Simulation summary

La₃Mn₅ZrO₁₄ in P321 by PBE+U => mean atomic volume 14.2 Å³ per atom
Y10Ge3Si3 in P-62m by PBE => mean atomic volume 24.9 Å³ per atom
Mg2SnSiN4 in I-4 by PET-OMat-S+D3(BJ) (machine-learned potential) => mean atomic volume 12.2 Å³ per atom
PtNi₃Si₄ in Pm, under 2.5 GPa pressure by LDA => mean atomic volume 12.2 Å³ per atom
Ti₃Nb in Pm3̄m by rev-vdW-DF2 => mean atomic volume 17.3 Å³ per atom
TaNbP₂ in C2, (010) biaxial strain, ε = -0.5% by LDA => mean atomic volume 15.2 Å³ per atom
GeSi2N4 in Cc, -1% biaxial strain in the (010) plane by PBE => mean atomic volume 10.3 Å³ per atom
CoZnTe₂ in P3̄m1, -0.75% [112̄0] uniaxial strain by PET-OMat-S (machine-learned potential) => mean atomic volume 20.5 Å³ per atom
AuLiBrI in P3m1 by PET-MAD-S 1.6+D3(BJ) (machine-learned potential) => mean atomic volume 28.7 Å³ per atom
In₂GaYN₄ in Cm by PET-OMat-S (machine-learned potential) => mean atomic volume 15.5 Å³ per atom
AsSb in R3m by r2SCAN => mean atomic volume 26.5 Å³ per atom [lab value: AsSb (R-3m): volume 25.35 Å³/atom (diffraction)]
ZrMoN₂ in P3̄m1, +2% [0001] uniaxial strain by PBEsol => mean atomic volume 11.0 Å³ per atom
HfSiC₂ in P6₃mc by PBE => mean atomic volume 13.4 Å³ per atom
Hf2ZrCN in R3m, -1% biaxial strain in the (0001) plane by PET-MAD-S 1.6 (machine-learned potential) => mean atomic volume 14.5 Å³ per atom
FeOCl-type ZrNBr, (001) biaxial strain, ε = +0.8% by PBE+D3(BJ) => mean atomic volume 21.6 Å³ per atom [lab value: unstrained ZrNBr (Pmmn): volume 21.37 Å³/atom (diffraction)]
Ta₃VO₁₀ in Pm by PBEsol => mean atomic volume 13.4 Å³ per atom
1T-HfSe₂, (0001) biaxial strain, ε = -1.5% by optB86b-vdW => mean atomic volume 24.3 Å³ per atom
BiSbTe₄ in P6̄m2 by LDA => mean atomic volume 31.3 Å³ per atom
MgHgZnTe₃ in P3m1, 33% unlike-species pairs, P3m1 ordering by PBEsol => mean atomic volume 31.9 Å³ per atom
FeRhNi₂ in R3̄m by PBEsol (remark: doubtful) => mean atomic volume 11.6 Å³ per atom
VOF in P2₁/c, -0.5% [001] uniaxial strain by PBEsol => mean atomic volume 10.0 Å³ per atom
W₂AuAl₅ in P4/mmm by EAM (force field) => mean atomic volume 17.0 Å³ per atom
SnGeSi₂O₈ in P3, under 8 GPa pressure by PBEsol => mean atomic volume 15.5 Å³ per atom
Hf₆FeTeS in P6̄ by PBEsol => mean atomic volume 18.4 Å³ per atom